First-principles data

Calculations on Sn2Ag3Ge3P6 (I-43m, cubic) with DFT-r2SCAN yield a computed smallest same-k valence-to-conduction gap with SOC of 0.34 eV. Calculations on AuNa2RbO2 (Pnnm, orthorhombic) with DFT-r2SCAN yield a computed smallest same-k valence-to-conduction gap with SOC of 2.38 eV. Calculations on HgAgAsS3 (Cc, monoclinic) with DFT-r2SCAN yield a computed smallest same-k valence-to-conduction gap with SOC of 1.57 eV. As measured, HgAgAsS3 (Cc) has a band gap of 1.9 eV (powder). Calculations on Sr3TeSe2 (P-3m1) with r2SCAN+rVV10 yield a computed smallest same-k valence-to-conduction gap with SOC of 2.62 eV. Calculations on BiLaO3 (R-3, rhombohedral) with DFT-r2SCAN yield a computed smallest same-k valence-to-conduction gap with SOC of 3.16 eV. With r2SCAN+rVV10, we obtain for Al3AgAs2Te2 (P-4m2, tetragonal) a computed smallest same-k valence-to-conduction gap with SOC of 1.12 eV. Calculations on Ca2Ba2SbAsO (I4mm, tetragonal) with r2SCAN+rVV10 yield a computed smallest same-k valence-to-conduction gap with SOC of 0.53 eV. Calculations on Li4UO5 (I4/m) with DFT-r2SCAN yield a computed smallest same-k valence-to-conduction gap with SOC of 2.01 eV.